{"formula": "Ba2CuTeO6", "sg": "I4/mmm", "case": "+1% biaxial strain in the (110) plane", "xc": "DFT (PBEsol)", "atomic volume [Å³ per atom]": 13.4, "lab value": "unstrained Ba2CuTeO6 (I4/m): volume = 13.50 Å³/atom (diffraction)"}
{"formula": "MoVS4", "sg": "#187", "xc": "PBE+D3(BJ)", "magnetic moment [μB/atom]": 0.13}
{"formula": "Cd3Zn3S5Te", "sg": "#156", "xc": "Stillinger-Weber (force field)", "G_VRH [GPa]": 34.31, "polycrystalline Young's modulus (Hill) [GPa]": 90.69, "c11 [GPa]": 146.8, "c12 [GPa]": 64.99, "c13 [GPa]": 55.81, "c33 [GPa]": 120.8}
{"formula": "Cd7NiO8", "sg": "Cm", "xc": "PBE+U", "lattice parameter a [Å]": 12.50, "unit-cell edge length b [Å]": 7.358, "c [Å]": 5.689, "angle β between the conventional lattice vectors a and c [degrees]": 90.10}
{"formula": "C15 ZrV2", "sg": "Fd-3m", "xc": "DFT (PBE)", "volumetric mass density [g/cm3]": 6.439, "average nearest-neighbor distance [Å]": 2.751, "lattice parameter a [Å]": 7.358, "mean V-site bond distance (CN = 6) [Å]": 2.602, "lab value": "density = 6.4 g/cm³, a = 7.45 Å (diffraction)"}
{"formula": "Fe2NiF6", "sg": "#136", "xc": "r2SCAN meta-GGA", "largest local spin magnetic moment μ_spin [μB]": 3.690}
{"formula": "corundum vanadium sesquioxide", "sg": "#167", "case": "pressurized to 2 GPa", "xc": "DFT (PBEsol)", "magnetic moment [μB/atom]": 0.43}
{"formula": "YFe3", "sg": "#166", "case": "(0001)-plane biaxial strain: -2.4%", "xc": "SevenNet-l3i5 (machine-learned potential)", "E_strained − E_unstrained [meV atom⁻¹]": 8.568, "average of the two in-plane principal stresses (tension taken as positive) [GPa]": -3.796}
{"formula": "RbCaI3", "sg": "#62", "xc": "RPBE", "average electron effective mass [mₑ]": 0.78}
{"formula": "Ti2O3 (titanium(III) oxide)", "sg": "#166", "xc": "B3PW91", "remark": "doubtful: the step to a band edge, which was taken from another method's bands, may not hold here", "theoretical Eg [eV]": 2.44, "lab value": "Ti2O3 (R-3c): band gap = 0.1 eV"}
{"formula": "Zr2TiSiO8", "sg": "#119", "case": "(001)-plane biaxial strain: -2%", "xc": "DFT (PBE)", "E_strained − E_unstrained [meV atom⁻¹]": 10.69, "average of the two in-plane principal stresses (tension taken as positive) [GPa]": -7.103}
{"formula": "LaMn2Si2", "sg": "#139", "xc": "MACE-MPA-0 (machine-learned potential)", "atomic volume [Å³ per atom]": 17.4, "lab value": "volume = 17.96 Å³/atom (diffraction)"}
{"formula": "In8AsPSb6", "sg": "Imm2", "xc": "DFT (PBE)", "atomic volume [Å³ per atom]": 34.3}
{"formula": "CeNi2SiGe", "sg": "#107", "case": "under +3.38% shear between [001] and [110]", "xc": "DFT (PBE)", "average nearest-neighbor distance [Å]": 2.476, "shortest center-to-vertex distance in the Ni coordination polyhedron [Å]": 2.314, "longest Ni bond length in the first coordination shell [Å]": 2.403}
{"formula": "Cu2Mn3VO8", "sg": "R-3m", "xc": "PET-OMat-S (machine-learned potential)", "remark": "without LO-TO splitting", "highest optical phonon frequency at Γ [cm^-1]": 558}
{"formula": "RuNiCuAl", "sg": "#99", "case": "+1% strain applied along the [001] axis", "xc": "WC", "DOS within ~0.2 eV of EF [states/eV per atom]": 0.985, "average Fermi velocity [10⁵ m/s]": 2.610, "E_strained − E_unstrained [meV atom⁻¹]": 0.376, "applied uniaxial stress (σ > 0 for tension) [GPa]": 0.992}
{"formula": "MnP-type iron monophosphide", "sg": "#62", "case": "(010)-plane biaxial strain: +2%", "xc": "DFT (PBEsol)", "remark": "doubtful", "DOS within ~0.2 eV of EF [states/eV per atom]": 0.203}
{"formula": "Cu2ZnTiS4", "sg": "#121", "xc": "DFT (PBEsol)", "min. optical phonon freq. at Γ (imag. as negative) [cm^-1]": 69.77}
{"formula": "BaPd2", "sg": "#227", "case": "in the CaPd2 lattice", "xc": "DFT (PBEsol)", "DOS within ~0.2 eV of EF [states/eV per atom]": 0.179, "G_VRH [GPa]": 50.89, "polycrystalline Young's modulus (Hill) [GPa]": 137.6, "c11 [GPa]": 201.8, "c12 [GPa]": 132.2, "c44 [GPa]": 65.71}
{"formula": "HfZrSi2O8", "sg": "#6", "case": "in the HfZrTi2O8 lattice", "xc": "PW91", "theoretical Eg [eV]": 3.71}
{"formula": "Ga2AlAs3", "sg": "I-4m2", "xc": "r2SCAN+D3(BJ)", "theoretical minimum vertical band gap [eV]": 1.472}
{"formula": "ordered In0.25Al0.75As", "sg": "#10", "case": "pressurized to 2.5 GPa", "xc": "rev-vdW-DF2", "atomic volume [Å³ per atom]": 19.6}
{"formula": "Al4TeSeS2", "sg": "#156", "case": "under uniaxial strain of +3% in the [11-20] direction, other dimensions fixed", "xc": "PBE+D3(BJ)", "reciprocal of the direction-averaged inverse hole effective mass [mₑ]": 0.306, "E_strained − E_unstrained [meV atom⁻¹]": 5.748, "applied uniaxial stress (σ > 0 for tension) [GPa]": 2.611}
{"formula": "ordered Zn0.5Hg0.5S", "sg": "#115", "case": "-0.75% strain applied along the [100] axis", "xc": "Stillinger-Weber (force field)", "atomic volume [Å³ per atom]": 22.3}